Computed values

Cd₈S₇Se (P3m1), ε_[11̄00] = +4.5%, uniaxial
functional: GLLB-SC
calculated VBM–CBM gap: 1.70 eV

Na₂O₄Se (Fddd)
functional: PBE0@PBE
calculated VBM–CBM gap: 6.02 eV

Ga2AsSb (Pmc21), -2% uniaxial strain along [100]
functional: mBJ
calculated VBM–CBM gap: 0.48 eV
experimental value: unstrained GaAs0.5Sb0.5 (alloy, F-43m): band gap = 0.81 eV

Cd₂S₃SeZn₂ (P3m1)
functional: HSE06@PBE
calculated VBM–CBM gap: 2.28 eV

AlAs₄LiSn₂ (I4̄), at 3 gigapascals
functional: PBE0@PBE
calculated VBM–CBM gap: 1.93 eV

In7P4As3 (Cm)
functional: HSE06@PBE
calculated VBM–CBM gap: 0.85 eV

CuMgO₂ (P6̄m2), P3m1-ordered, unlike-pair fraction 50%
functional: PBEsol
calculated VBM–CBM gap: 0.00 eV

Ti2PtAl5 (P2)
functional: PW91
calculated VBM–CBM gap: 0.00 eV

RbMnSb (P4/nmm), on the lattice of CsMnSb
functional: HSE06
calculated VBM–CBM gap: 1.45 eV

WMo2S4Se2 (P3m1)
functional: LDA
calculated VBM–CBM gap: 0.55 eV

pyrochlore Lu₂O₇Ti₂, biaxially strained by -3% in the (001) plane, cell otherwise fixed
functional: PBEsol
calculated VBM–CBM gap: 2.36 eV

Nb₃S₇TaTe (Cm)
functional: r²SCAN+D3(BJ)
calculated VBM–CBM gap: 0.00 eV

Ru3Co2Al5 (P2/m), +1% uniaxial strain along [100]
functional: PBE
calculated VBM–CBM gap: 0.00 eV

GeMg₄O₈Sn (P2/m)
functional: r2SCAN
calculated VBM–CBM gap: 3.93 eV

antiperovskite ClNa₃O, +2% isotropic strain within the (001) plane
functional: GW (G0W0@PBEsol)
calculated VBM–CBM gap: 4.24 eV

MgO₂Zn (R3̄m), uniaxially strained by -3% along [0001], zero transverse strain
functional: HSE06@PBE
calculated VBM–CBM gap: 4.74 eV
experimental value: MgO2Zn (alloy, P63mc): band gap = 4.5 eV (film)